Simulation summary

Ba2PdAu3Sb4 (P-4m2, no. 115) / r²SCAN+rVV10 / volume: 25.8 Å^3/atom
C3H5CdCl3N2 (C2/c, no. 15) / r²SCAN+rVV10 / volume: 13.7 Å^3/atom; vs measured: volume 14.01 Å³/atom (173 K, diffraction)
ScMn6Sn4Ge2 (P6/mmm, no. 191) / r2SCAN / volume: 17.3 Å^3/atom
Ba7Sn3N2 (Cmmm) / r2SCAN / volume: 34.0 Å^3/atom
YNi4As2 (R-3m, no. 166) / r2SCAN / volume: 14.2 Å^3/atom
Ni4Zn3Sn (I4/mmm, no. 139) / r2SCAN / volume: 12.5 Å^3/atom
CaMgZn (P-62m, no. 189) / r2SCAN / volume: 24.4 Å^3/atom
PbMgNiF6 (P-31c, no. 163) / r²SCAN+U / volume: 14.1 Å^3/atom
SrCd5Cl12 (C2/m, no. 12) / r²SCAN+rVV10 / volume: 25.6 Å^3/atom
C7H8Br3N (P21/c, no. 14) / r²SCAN+rVV10 / volume: 12.4 Å^3/atom
CoPt (Pmma, no. 51) / r2SCAN / volume: 13.4 Å^3/atom; vs measured: CoPt (P4/mmm): volume 13.34 Å³/atom (diffraction)
SrSeO3 (P1, no. 1) / r2SCAN / volume: 20.2 Å^3/atom; vs measured: SrSeO3 (P21/m): volume 15.29 Å³/atom (295 K, diffraction)
CaPt2 (P63/mmc, no. 194) / r2SCAN / volume: 18.7 Å^3/atom
Sr3PbTe4 (P4/mmm) / r²SCAN+rVV10 / volume: 36.4 Å^3/atom
CaY (R-3m, no. 166) / r2SCAN / volume: 37.4 Å^3/atom
Cs2LaPu3O12 (C2/m, no. 12) / r2SCAN / volume: 18.2 Å^3/atom
Zr4CSb2As (P-3m1, no. 164) / r2SCAN / volume: 20.2 Å^3/atom
Mg2PdAu5 (Pbam, no. 55) / r2SCAN / volume: 16.8 Å^3/atom
ZnNiMnTe3 (P21/m, no. 11) / r²SCAN+rVV10 / volume: 24.4 Å^3/atom
Zr3TaRu4 (R-3m) / r2SCAN / volume: 16.9 Å^3/atom
FeW3(PO4)6 (P1) / r²SCAN+U / volume: 13.7 Å^3/atom
Sc6Co2Pt (Immm, no. 71) / r2SCAN / volume: 18.9 Å^3/atom
alfredopetrovite (Al2(SeO3)3·6H2O) / r²SCAN+rVV10 / volume: 10.8 Å^3/atom
YMnFeSi2 (I-4m2) / r2SCAN / volume: 15.9 Å^3/atom
MgAg5Au5 (P-1, no. 2) / r2SCAN / volume: 18.2 Å^3/atom
Ag7Se2S2 (Cm, no. 8) / r2SCAN / volume: 21.2 Å^3/atom
CaCoRuGe2 (I-4m2) / r2SCAN / volume: 17.1 Å^3/atom
Ba4P (Cm, no. 8) / r²SCAN+rVV10 / volume: 48.8 Å^3/atom
Sr3CaNi (Pm-3m, no. 221) / r2SCAN / volume: 41.8 Å^3/atom
TiVZn (P21/m, no. 11) / r2SCAN / volume: 15.0 Å^3/atom
Ba2CeUAs4 (P2/m, no. 10) / r²SCAN+rVV10 / volume: 30.5 Å^3/atom
MgZr (Pmmn, no. 59) / r2SCAN / volume: 23.0 Å^3/atom